Simulation summary

BEEF-vdW gives BaPb3Rh in I4mm, #107 a V/N of 31.0 Å³ per atom.
r2SCAN+rVV10 predicts that LiNaTa2O6 in Amm2 has a V/N of 12.2 Å³ per atom.
CHGNet 0.3.0 (machine-learned potential) gives Nb3Ni4 in I4/mmm, #139 a V/N of 14.1 Å³ per atom.
HSE06 predicts that Al5AsP2Sb2 in Imm2, #44 has a V/N of 24.2 Å³ per atom.
As measured, unstrained O6Ta2V (P42/mnm) has a volume of 11.05 Å³/atom (diffraction). PBEsol predicts that trirutile O6Ta2V (+3% biaxial strain in the (001) plane) (remark: not the ground state) has a V/N of 11.8 Å³ per atom.
r2SCAN+D3(BJ) gives BiPTeZn in R-3m, #166 (+1% biaxial strain in the (0001) plane) a V/N of 26.1 Å³ per atom.
MACE-MPA-0 (machine-learned potential) predicts that C5Ge4Si in Cm, #8 (+1.5% uniaxial strain along [010]) has a V/N of 12.2 Å³ per atom.
PBEsol gives Mg4NiPd7Zr4 in Cm, #8 a V/N of 17.2 Å³ per atom.